Calculated properties

intermetallic WMo2Pt6 [C2/m, no. 12] was studied in PBEsol, where its calculated band gap E_g equals 0.00 eV. Within WC, rutile vanadium dioxide (no spin) is found to have a mean density of states in a window of roughly ±0.4 eV centred on E_F of 0.791 states/eV per atom. AlNb4C3 MAX phase was studied in PET-OMAD-S (machine-learned potential), where its E_form equals -0.62 eV per atom. copper scandium fluoride (CuScF4) [R-3m, no. 166] was studied in PBE, where its cell length a equals 3.738 Å, its lattice parameter c equals 18.27 Å, its density ρ equals 4.159 g/cc and its nearest-neighbor distance averaged over all atoms equals 2.151 Å. Within HSE06@PBE, ε-indium monoselenide (-2.4% biaxial strain in the (0001) plane, other dimensions held) is found to have a calculated band gap E_g of 1.27 eV. In experiments on unstrained InSe (P-6m2), the band gap is 1.31 eV (4 K, near-band-edge photoluminescence peak). Within PBE, Cu2O [Pn-3m] (+0.75% uniaxial strain along [001]) is found to have a softest optical mode frequency at q = 0 (negative if unstable) of 66.53 cm^-1. Nb3MoO8 [Cmmm] was studied in SCAN (remark: doubtful: the cells may be in different spin or electronic states, so their differences needn't come from the stated change), where its mean density of states in a window of roughly ±0.4 eV centred on E_F equals 0.255 states/eV per atom, its spin polarisation near the Fermi level equals -44.24 % and its highest spin moment of any atom equals 2.055 Bohr magnetons. SnHf2SiO8 [I-4m2, no. 119] (+3% biaxial strain in the (001) plane) was studied in PBE, where its out-of-plane strain ε_⊥ for the (001) orientation equals -1.766 %. Within GFN1-xTB (tight binding), Si8CGe7 [C2] (remark: without LO-TO splitting) is found to have a highest-frequency Γ mode without LO–TO splitting of 496 cm^-1. Within rev-vdW-DF2, NaCl-type rubidium hydride is found to have a Voigt–Reuss–Hill shear modulus of 9.71 GPa, an aggregate Young's modulus Y (VRH) of 23.12 GPa, an elastic constant C11 of 29.53 GPa, an elastic constant C12 of 3.92 GPa and an elastic constant C44 of 8.06 GPa. cesium sodium chloride (CsNaCl2) [R-3m, no. 166] was studied in PBE, where its softest optical mode frequency at q = 0 (negative if unstable) equals 65.34 cm^-1 and its orientationally averaged electronic relative permittivity ε_r,∞ equals 2.511. Within PBE, NiAs-type molybdenum mononitride [P63/mmc, no. 194] is found to have a mean density of states in a window of roughly ±0.2 eV centred on E_F of 0.464 states/eV per atom and a mean Fermi speed of 6.988 10⁵ m/s. Ti3MoN2 [Imm2] (-1.5% uniaxial strain along [001]) was studied in r²SCAN, where its mean density of states in a window of roughly ±0.2 eV centred on E_F equals 0.633 states/eV per atom, its energy difference ΔE with respect to the unstrained lattice equals 1.312 meV/atom and its σ (uniaxial, tension positive) equals -2.292 GPa. magnesium zinc selenide (Mg3ZnSe4) [R-3m, no. 166] (+6.75% shear strain between [0001] and [1-100]) was studied in mBJ, where its calculated band gap E_g equals 1.80 eV. Co3IrSi4 [R3] was studied in PBEsol, where its mean atomic volume equals 11.4 A^3/atom. Within r²SCAN, intermetallic Ni2Cu3 [C2/m, no. 12] (-4.5% biaxial strain in the (001) plane) (remark: doubtful: the average over energy may be far from the value at the Fermi level itself, and can even change the other way) is found to have a mean density of states in a window of roughly ±0.2 eV centred on E_F of 0.701 states/eV per atom.